DFT results

formula  space group  system  functional  average volume per atom [A^3/atom]  experiment
orthorhombic Cu2S4SiZn  Pmn2_1, no. 31  (001)-plane biaxial strain: +1.5%  r2SCAN  18.3  unstrained Cu2S4SiZn (Pmn21): volume 18.26 Å³/atom (296 K, diffraction)
monoclinic O6SrW2  C2/m, no. 12  -  r2SCAN  14.0  -